Calculated properties

formula  symmetry  case  method  remark  result  experimental value
rock-salt barium monoselenide(001) surface  -  slab thickness = 13.1 Å  PBEsol  -  surface energy 0.3 J/m2  -
sodium cobalt fluoride (NaCoF₄)  #65  (010) surface, slab thickness = 3.6 Å  PBEsol+U  -  surface energy 0.3 J/m2  -
Mg₃Ag₅ intermetallic  #21  -  PBE  -  density of states within about 0.4 eV of the Fermi level 0.286 states/eV per atom  -
CdZnSe₂O₆  #14  -  PBEsol  -  mean electron mass 0.65 m_e  -
B3 aluminium arsenide(110) surface  -  slab thickness = 4.0 Å  PBEsol  -  mean distance to the nearest neighbour 2.400 Å; distance between the film's outermost nuclei 2.478 Å; shortest distance between two atoms 2.400 Å  -
TiZrPbSnO₆  #160  -  PBEsol  -  mean electronic relative permittivity 7.001; long-wavelength refractive index (mean over directions) 2.646; birefringence (extraordinary less ordinary index) -0.151  -
rhombohedral bismuth iron oxide  #161  neutral Fe(Bi), 30-atom cell, μi = μi(pure element)  PBEsol  -  defect formation energy 1.3 eV  -
In4NP2As  R3m  (11-20) surface, 8.2 Å film  PBE  -  ionization energy 5.2 eV  -
Zr₂CN  #47  neutral V(Zr) (next to 2 C and 4 N), biaxially strained by +3% in the (100) plane ({110} in cubic notation), cell of 32 atoms  r2SCAN+SOC  -  density of states within about 0.4 eV of the Fermi level 0.190 states/eV per atom  -
SrPbF4  R-3m  (11-20) surface, 4.1 Å film  PBE  doubtful: it includes the strain energy of another functional's geometry  surface energy 0.3 J/m2  -
orthorhombic perovskite calcium ruthenium trioxide(100) surface  -  slab thickness = 11.1 Å  r²SCAN  doubtful: it includes the strain energy of another functional's geometry  surface energy 1.5 J/m2  -
lanthanum gold germanide (LaAuGe)  #186  (112̄0) surface, slab thickness = 9.0 Å  MACE-MPA-0 (machine-learned potential)  -  surface energy 1.1 J/m2  -
Mo₂Nb₂Se₃S₃  #6  -  r²SCAN  -  energy of formation -0.9 eV/atom  -
NiFe  P-6m2  -  PET-OMat-S (machine-learned potential)  -  volume 10 Å³/atom  NiFe (P4/mmm): volume 11.49 Å³/atom (diffraction)
SnGe₄Se₂Te₃  #8  -  HSE06@PBE  -  calculated band gap 0.2 eV  -
Sn₂Ge₂SSe₃  #6  -  rev-vdW-DF2  -  volume 25 Å³/atom  -
ZnCd₃Te₂Se₂  #35  -  GLLB-SC  -  calculated band gap 1.4 eV  -
MoReS2Se2  P21/m  sheet, 1 layer  LDA  doubtful: it includes the strain energy of another functional's geometry  energy of formation -0.6 eV/atom  -
hafnium titanium tantalum silicide (HfTi₂TaSi₈)  #6  neutral V(Si) (site 3 of 8), supercell size: 24 atoms  PBEsol  -  density of states within about 0.4 eV of the Fermi level 0.304 states/eV per atom  -
cobalt nickel silicide (CoNiSi₄)  #123  -  GFN1-xTB (tight binding)  -  volume 14 Å³/atom  -
ordered Mg₀.₇₅Zn₀.₂₅O  -  (100)-oriented film, ca. 8 Å thick  HSE06@PBE  -  electron affinity 2.2 eV  -
sodium chromium selenide (NaCrSe₂)  #166  vanadium-on-chromium substitution, 1 out of 7  MACE-MPA-0 (machine-learned potential)  -  substitution energy -0.3 eV  -
magnesium cobalt fluoride (MgCoF₄)  #65  (010) surface, slab thickness = 6.6 Å  PBEsol  -  mean distance to the nearest neighbour 1.954 Å; distance between the film's outermost nuclei 6.221 Å; shortest distance between two atoms 1.911 Å  -
ordered W₀.₅Mo₀.₅(010) surface  #65  slab thickness = 9.0 Å  PBE  -  surface energy 3.0 J/m2  -
tungsten molybdenum rhenium sulfide (WMo₂ReS₈)  #25  Fe(Mo) (site 2 of 2), 1 out of 4  PBE+D3(BJ)  -  density of states within about 0.4 eV of the Fermi level 0.391 states/eV per atom; spin polarisation near the Fermi level 29.62 %; net spin moment of the cell 2.336 μB; largest spin moment on one atom 1.942 μB  -
HfCaO₂Te(100) surface  #107  slab thickness = 3.8 Å  PBE  -  surface energy 0.5 J/m2  -
barium lead titanium oxide (BaPbTi₂O₆)  #25  N(O) (site 4 of 4), 8.33% N-doped  revTPSS  -  net spin moment of the cell 1 μB; largest spin moment on one atom 0.509 μB  -
Sn3Si5  R3m  In substituting for Sn (site 1 of 3), 1 in 12  WC  doubtful: it includes the strain energy of another functional's geometry  substitution energy 0.5 eV  -
hafnium tin sulfide (HfSnS₄)  #156  Cl(S) (site 3 of 4), 1 out of 16  r2SCAN+D3(BJ)  -  calculated widest gap near the Fermi level 1.475 eV; calculated gap between filled and empty levels 0.000 eV  -
ordered Hf₀.₅Zr₀.₅  #187  -  WC  -  density of states within about 0.4 eV of the Fermi level 0.978 states/eV per atom  -
strontium palladium germanide (SrPd₂Ge₂)  #139  neutral Hᵢ, supercell size: 25 atoms  LAK  -  density of states within about 0.4 eV of the Fermi level 0.483 states/eV per atom  -
tantalum molybdenum telluride (TaMoTe₄)  #187  neutral Mo(Te) (next to 3 Mo), supercell size: 24 atoms  rev-vdW-DF2  -  density of states within about 0.4 eV of the Fermi level 0.628 states/eV per atom  -